Simulation summary

r2SCAN gives CoMnBaP$_2$ (I$\bar{4}$m2) a density of states N(E) averaged over approximately E$_F$ ± 0.2 eV of 0.535 states/eV per atom, a G$_H$ of 59.34 GPa, a Young's modulus E in the Hill approximation of 147.5 GPa, a single-crystal elastic constant C11 of 200.4 GPa, a single-crystal elastic constant C12 of 59.34 GPa and a single-crystal elastic constant C13 of 60.61 GPa. WC gives TiZr$_3$C (Pm$\bar{3}$m) a lowest zone-center optical phonon frequency (negative if imaginary) of 148.2 cm-1. As measured, ZnAg2SiO4 (Pc) has a = 5.42 Å (powder X-ray diffraction, on the paper's own axes). HSE06 gives ZnAg$_2$SiO$_4$ (Pc) (-1.5% biaxial strain in the (001) plane) a lattice parameter along the a axis of 5.384 Å, a b-axis lattice constant of 5.456 Å, a c of 8.876 Å, a density of 5.944 g/cm³, an average distance from each atom to its closest neighbor of 1.854 Å and a distance from oxygen to the closest atom in its first coordination shell of 1.631 Å. HSE06 predicts that 9R-RuBaO$_3$ (R$\bar{3}$m) (+1.6% uniaxial strain along [0001]) has a computed band gap of 0.00 eV. r2SCAN gives Cd3Au3Ag2 (C2/m) (remark: doubtful: two programs disagree under PBEsol) a volume of 18.4 Å3/atom. HSE06 predicts that Rh$_3$La$_2$Ge (R$\bar{3}$m) (-4.5% biaxial strain in the (0001) plane, other dimensions held) has a density of states N(E) averaged over approximately E$_F$ ± 0.2 eV of 0.405 states/eV per atom, a strain energy of 72.38 meV per atom and a mean biaxial stress (tension positive) of -15.45 GPa. In experiments on ZrO2 (P21/c), the volume is 11.70 Å³/atom (diffraction). HSE06+D3(BJ) predicts that ZrO$_2$ (R$\bar{3}$m) has a volume of 13.0 Å3/atom. PBEsol predicts that Mo$_2$V$_5$ (R$\bar{3}$m) (on the lattice of Nb5Mo2) (remark: without LO-TO splitting) has a highest Γ-point phonon frequency of 186 cm-1. PBEsol predicts that Lu$_2$TeH$_4$ (R$\bar{3}$m) has a lowest zone-center optical phonon frequency (negative if imaginary) of 81.66 cm-1. PBEsol predicts that GaInAg$_2$Se$_2$Te$_2$ (C2) (+1% biaxial strain in the (001) plane) has a strain energy of 1.382 meV per atom and a mean biaxial stress (tension positive) of 0.776 GPa. HSE06 gives Ba5SrS2Se4 (C2/m) a lattice parameter along the a axis of 23.89 Å, a b-axis lattice constant of 4.595 Å, a c of 7.963 Å, a density of 4.653 g/cm³, an average distance from each atom to its closest neighbor of 3.215 Å and an angle between the a and c axes of the conventional cell of 109.5 deg. PBEsol predicts that Cd$_3$LiNaO$_4$ (Cm) has a G$_H$ of 18.20 GPa, a Young's modulus E in the Hill approximation of 50.20 GPa, a Poisson's ratio ν$_H$ in the Hill approximation of 0.379, a longitudinal sound speed in the polycrystalline material of 4.048 km/s and a polycrystalline shear wave velocity of 1.788 km/s. PBEsol predicts that VMoP2 (Pmm2) (1 + 1 superlattice) has a B$_0$ of 212 GPa. HSE12 gives Ga$_2$Ni$_3$Mn (P$\bar{3}$m1) a net magnetization of 1.17 μB/atom. HSE06+D3(BJ) gives Sn$_2$PtPdS$_8$ (P$\bar{1}$) (+2.4% biaxial strain in the (100) plane) a lowest zone-center optical phonon frequency (negative if imaginary) of 76.94 cm-1. vdW-DF-cx predicts that Lu3RhNi2 (P4/mmm) has a density of states N(E) averaged over approximately E$_F$ ± 0.4 eV of 0.595 states/eV per atom. rVV10 gives BiAs$_2$PS$_6$ (Pm) (remark: doubtful: the cell and its end members may not have kept one structure) a mixing energy relative to BiAs$_3$S$_6$ and BiP$_3$S$_6$ in the P21/m structure of -0.880 meV per atom. PBEsol predicts that Ag$_2$B$_2$TeS$_2$Se (C2) has a lowest zone-center optical phonon frequency (negative if imaginary) of 48.90 cm-1, an average electronic part of the relative permittivity of 10.21 and a mean long-wavelength refractive index of 3.195. SevenNet-l3i5 (machine-learned potential) predicts that RhSrF$_6$ (R$\bar{3}$) has a lowest zone-center optical phonon frequency (negative if imaginary) of 93.76 cm-1. r2SCAN+SOC gives ZnIrCa (Imma) a density of states N(E) averaged over approximately E$_F$ ± 0.2 eV of 0.631 states/eV per atom. LDA (VWN) predicts that CsLi2Sb (R-3m) has a hole eff. mass (directional harmonic avg.) of 0.299 m_e. HISS gives ScRh3B2 (P6/mmm) a density of states N(E) averaged over approximately E$_F$ ± 0.4 eV of 0.262 states/eV per atom. SevenNet-0 (machine-learned potential) predicts that CsAlC2S6 (R-3) has a formation energy of -0.28 eV atom⁻¹. PBEsol gives Sn6Se2Te3S (C2) a formation energy of -0.35 eV atom⁻¹. rSCAN predicts that CdZn$_3$La$_2$ (P$\bar{6}$m2) (remark: doubtful: it includes the strain energy of another functional's geometry) has a mixing energy relative to LaCd$_2$ and LaZn$_2$ in the P6/mmm structure of 21.87 meV per atom. LAK predicts that Rh$_2$SrB$_2$N (I4/mmm) (at 2.5 GPa) has a density of states N(E) averaged over approximately E$_F$ ± 0.2 eV of 0.224 states/eV per atom. r2SCAN predicts that Ni$_3$Nb$_2$Mg (P4/mmm) (-1.6% biaxial strain in the (001) plane) (remark: without LO-TO splitting) has a highest Γ-point phonon frequency of 296 cm-1. As measured, unstrained TiO2 (rutile, P42/mnm) has a static permittivity of 173 (single crystal, along the principal crystal axis). PBEsol predicts that columbite TiO$_2$ (-1.5% biaxial strain in the (001) plane) has a low-frequency dielectric constant of 66.2. Measurements on NaCN (Fm-3m) find a density of 1.6 g/cm³ (298 K). HSE06 predicts that NaCN (Pnma) has a density of 1.014 g/cm³, an average distance from each atom to its closest neighbor of 1.587 Å, a b-axis lattice constant of 4.318 Å and an average distance from the Na site to its 4 nearest neighbors of 2.465 Å. PET-OMat-S (machine-learned potential) gives ZrTa3Ge2 (Fmm2) a lowest zone-center optical phonon frequency (negative if imaginary) of 84.93 cm-1. LDA gives TiWHf$_2$Si$_4$ (Pmm2) (remark: doubtful: it includes the strain energy of another functional's geometry) a formation energy of -0.39 eV atom⁻¹. r2SCAN gives HgGaAlS3Se (P1) an average electronic part of the relative permittivity of 6.020 and a mean long-wavelength refractive index of 2.454.